Within r2SCAN and HSE06, LuCuB5O10 (#72) is found to have a static dielectric constant of 7.0. Experimentally, BaBeF4 (Pnma) has a volume of 13.59 Å³/atom (diffraction). barite-type barium tetrafluoroberyllate was studied in r2SCAN, where its volume equals 13.7 Å^3/atom. glaserite-type K3ErV2O8 (#164) was studied in r2SCAN, where its pressure coefficient of the highest-frequency mode equals 5.5 cm-1/GPa, its γi of the highest-frequency mode equals 0.29, its smallest Gruneisen parameter of phonon modes at 50 cm-1 and above equals -0.7 and its B equals 50 GPa. edgarbaileyite (Hg6Si2O7) was studied in r2SCAN, where its average LO phonon energy equals 36 meV. Within r2SCAN, LiGaRh4O8 (#216) is found to have a highest longitudinal piezoelectric constant e of 0.05 C/m2, a maximum longitudinal piezoelectric strain constant of 0.4 pC/N, a max. shear d coefficient of 0.7 pC/N, an absolute hydrostatic piezoelectric constant dh of 0.0 pC/N, a highest longitudinal piezoelectric coefficient g of 4.3 mV m/N and a maximum thickness-mode electromechanical coupling coefficient k_t² of 0.0 %. Conduction electrons in FeOCl-type titanium nitride bromide was studied in HSE06 with spin–orbit coupling, where its maximum power factor per unit relaxation time (PF/τ) at room temperature equals 6.8 ×10¹⁰ W/(m K² s), its maximum power factor per unit relaxation time (PF/τ) at 600 K equals 12 ×10¹⁰ W/(m K² s) and its maximum power factor per unit relaxation time (PF/τ) at 900 K equals 17 ×10¹⁰ W/(m K² s). Tb3ReO7 (Amm2) was studied in r2SCAN, where its one-dimensional r.m.s. amplitude of vibration of terbium atoms at 0 K equals 0.031 Å, its one-dimensional r.m.s. amplitude of vibration of rhenium atoms at 0 K equals 0.026 Å and its one-dimensional r.m.s. amplitude of vibration of oxygen atoms at 0 K equals 0.057 Å. Within r2SCAN, niobium gallium carbide MAX phase is found to have a plasma frequency along the a axis of 5.2 eV and an ωp (E ∥ c) of 3.0 eV. Conduction electrons in UB2O6 (uranyl metaborate) (#15) was studied in r2SCAN with spin–orbit coupling (remark: The electrons are so heavy that they may hop rather than move in bands, which the calculation assumes), where its thermopower at 600 K for a doping level of 1e+18 cm⁻³ equals -937 μV K⁻¹, its thermopower at 600 K for a doping level of 1e+19 cm⁻³ equals -739 μV K⁻¹, its thermopower at 600 K for a doping level of 1e+20 cm⁻³ equals -540 μV K⁻¹ and its thermopower at 600 K for a doping level of 1e+21 cm⁻³ equals -342 μV K⁻¹. Zn2GeSiAs4 (#121) (evaluated at temperature T = 300 K) was studied in r2SCAN, where its phonon thermal conductivity equals 23 W m-1 K-1, its isotopically pure lattice thermal conductivity equals 24 W m-1 K-1, its phonon thermal conductivity for a grain size of 100 nm equals 8.6 W m-1 K-1, its lattice heat diffusivity equals 13 mm²/s, its ρc_v equals 1.73 MJ/(m³ K) and its anharmonic linewidth/frequency (heat-capacity-weighted, %) equals 0.58. SrMnSn (P4/nmm) (at 300 K) was studied in r2SCAN, where its frequency ω at which the normalized cumulative κL reaches 50% equals 51 cm^-1 and its frequency ω at which the normalized cumulative κL reaches 90% equals 112 cm^-1. boehmite (aluminum oxyhydroxide) (#36) was studied in r2SCAN and r2SCAN+rVV10, where its highest linear electro-optical (Pockels) coefficient equals 2.50 pm/V, its (n³r)_max equals 11.5 pm/V and its largest electro-optic n³r normalised to the permittivity along the field equals 1.64 pm/V.